{"formula": "Cs3B2I9", "sg": "P-3m1", "xc": "r2SCAN+rVV10", "remark": "the magnetic order is undecided", "max. atomic moment [Bohr magnetons]": 0.10, "magnetic polarization J [T]": 0.01, "abs(P(EF)) [%]": 29, "energy gain of the FM state over the most stable alternative spin configuration [meV per magnetic atom]": 2.8}
{"formula": "tetragonal Np-Pd-Al compound NpPd5Al2", "sg": "I4/mmm", "xc": "r²SCAN", "max. atomic moment [Bohr magnetons]": 3.63, "magnetic polarization J [T]": 0.00, "abs(P(EF)) [%]": 0.0, "energy gain of the FM state over the most stable alternative spin configuration [meV per magnetic atom]": -5}
{"formula": "orthorhombic K2NiP (potassium nickel phosphide)", "sg": "Cmcm", "xc": "r²SCAN", "max. atomic moment [Bohr magnetons]": 0.32, "magnetic polarization J [T]": 0.05, "abs(P(EF)) [%]": 77, "energy gain of the FM state over the most stable alternative spin configuration [meV per magnetic atom]": 1.1}
{"formula": "monoclinic VMoO5 (vanadium molybdenum oxide)", "sg": "Cm", "experiment": "VMoO5 (P4/n): ordered moment = 0.41 μB (for V, 2 K, neutron powder diffraction)", "xc": "r2SCAN+U", "remark": "the magnetic order is undecided", "max. atomic moment [Bohr magnetons]": 0.34, "magnetic polarization J [T]": 0.13, "energy gain of the FM state over the most stable alternative spin configuration [meV per magnetic atom]": 0.0}
{"formula": "monoclinic Rh2TiTe4 (rhodium titanium telluride)", "sg": "C2/m", "xc": "r²SCAN", "max. atomic moment [Bohr magnetons]": 1.11, "magnetic polarization J [T]": 0.00, "abs(P(EF)) [%]": 0.0, "energy gain of the FM state over the most stable alternative spin configuration [meV per magnetic atom]": -10}
{"formula": "monoclinic LaGdAc2O6 (lanthanum gadolinium actinium oxide)", "sg": "C2/m", "xc": "r²SCAN", "remark": "the magnetic order is undecided", "max. atomic moment [Bohr magnetons]": 6.84, "magnetic polarization J [T]": 0.00, "energy gain of the FM state over the most stable alternative spin configuration [meV per magnetic atom]": 0.0}
{"formula": "tetragonal AcMgSi (actinium magnesium silicide)", "sg": "P4/nmm", "xc": "r²SCAN", "max. atomic moment [Bohr magnetons]": 0.23, "magnetic polarization J [T]": 0.11, "abs(P(EF)) [%]": 8, "energy gain of the FM state over the most stable alternative spin configuration [meV per magnetic atom]": 13.5}
{"formula": "Li3Sr4PdP2", "sg": "R3m", "xc": "r²SCAN", "max. atomic moment [Bohr magnetons]": 0.06, "magnetic polarization J [T]": 0.03, "abs(P(EF)) [%]": 5}
{"formula": "TiOBr", "sg": "Pmmn", "xc": "HSE06+D3", "max. atomic moment [Bohr magnetons]": 0.68, "magnetic polarization J [T]": 0.00, "energy gain of the FM state over the most stable alternative spin configuration [meV per magnetic atom]": -8}
{"formula": "YMg2", "sg": "P4/nmm", "xc": "r²SCAN", "max. atomic moment [Bohr magnetons]": 0.26, "magnetic polarization J [T]": 0.00, "abs(P(EF)) [%]": 0.0, "energy gain of the FM state over the most stable alternative spin configuration [meV per magnetic atom]": -8}
{"formula": "tetragonal Ca2MnCoSi2 (calcium manganese cobalt silicide)", "sg": "P-4m2", "xc": "r²SCAN", "remark": "the magnetic order is undecided", "max. atomic moment [Bohr magnetons]": 3.32, "magnetic polarization J [T]": 0.21, "abs(P(EF)) [%]": 52}
{"formula": "tetragonal YPuO4 (yttrium plutonium oxide)", "sg": "P4/mmm", "xc": "r²SCAN", "remark": "the magnetic order is undecided", "max. atomic moment [Bohr magnetons]": 2.92, "magnetic polarization J [T]": 0.47, "energy gain of the FM state over the most stable alternative spin configuration [meV per magnetic atom]": 0.0}